Computed values

- CsNa2Bi [No. 225]: PET-OMat-S (machine-learned potential) V/N 36 A^3/atom
- MgZrRu4 [No. 216]: PET-OMat-S (machine-learned potential) V/N 16 A^3/atom
- HgCu3O2 [P2]: DFT (r2SCAN) V/N 15 A^3/atom
- Li2PdSb [No. 216]: hybrid DFT (HSE06) V/N 16 A^3/atom
- Co3PdC [No. 221]: DFT-PBEsol V/N 10 A^3/atom
- diniobium nitride [No. 136]: HISS V/N 13 A^3/atom
- SiSn [No. 156]: DFT (LDA) V/N 27 A^3/atom
- TaPt2Ag [No. 139]: HSEsol V/N 15 A^3/atom
- HfAlC2 [No. 123], ε_[001] = +2.4%, uniaxial: SCAN V/N 11 A^3/atom
- In3Al3As2Sb4 [No. 156]: DFT-PBEsol V/N 30 A^3/atom
- HfPt2Se5Te [No. 156], (0001) plane strained biaxially by -1.6%: r2SCAN+D3(BJ) V/N 23 A^3/atom
- omega-phase zirconium: hybrid DFT (HSE06) V/N 23 A^3/atom; vs lab value: Zr (Im-3m): volume 23.72 Å³/atom (diffraction)
- Ta2W2MoN5 [No. 156], ε_[0001] = +1.6%, uniaxial: hybrid DFT (HSE06) V/N 10 A^3/atom
- Ag7Sn [No. 225]: DFT (r2SCAN) V/N 18 A^3/atom
- ZrSc3Au4 [No. 107]: hybrid DFT (HSE06) V/N 20 A^3/atom
- ZrPbO4 [No. 88]: DFT-PBEsol V/N 12 A^3/atom